DFT results

Pd2Pt2GeSi3 (Pm), under biaxial strain of -3% in the (001) plane by GGA-PBEsol → calculated band gap 0.00 eV
InLiH2F2 (R3m) by SevenNet-l3i5+D3(BJ) (machine-learned potential) → E_form -1.18 eV per atom
CoRh (P-6m2), under biaxial strain of +1.5% in the (11-20) plane by r²SCAN → total DOS at the Fermi energy 0.746 states/eV per atom, mean Fermi speed 4.790 10⁵ m/s, degree of spin polarisation around E_F -52.30 %, highest spin magnetic moment among all atomic sites 2.193 μ_B
1T-PtSe2 (P-3m1) by r2SCAN+rVV10 → density of states within about 0.2 eV of the Fermi energy 0.198 states/eV per atom
rock-salt PbTe (Fm-3m), at 1 GPa by DFT-LDA → V/N 31.4 Å³ per atom [measured: PbTe (Fm-3m) at ambient pressure: volume = 33.36 Å³/atom (120 K, diffraction)]
ScTaO4 (P-4m2) by GGA-PBE (remark: doubtful) → electron band mass 0.69 mₑ
Zn2SeTe (P3m1) by SevenNet-0 (machine-learned potential) (remark: without LO-TO splitting) → highest phonon wavenumber at q = 0 (without LO–TO splitting) 185 cm⁻¹
TiHfSr2O6 (P4/mmm), pressurized to 5 GPa by GGA-PBE → electron band mass 0.66 mₑ
TiCrN2 (P4/mmm), with the lattice vectors of CrZrN2 by GGA-PBE → bulk modulus K 115 GPa
SiGe (P3m1), +2% biaxial strain in the (10-10) plane, other dimensions held by GFN1-xTB (tight binding) (remark: without LO-TO splitting) → highest phonon wavenumber at q = 0 (without LO–TO splitting) 403 cm⁻¹ [measured: Si0.5Ge0.5 (diamond-type random alloy, Fd-3m): highest zone-centre phonon = 490 cm⁻¹ (film, 300 K, Raman scattering)]
Pt2Fe5Ru (Cmmm) by DFT-LDA → magnetic moment per atom 1.57 μB per atom
lead(IV) sulfide (PbS2) (I4/mcm) by SCAN → V/N 23.5 Å³ per atom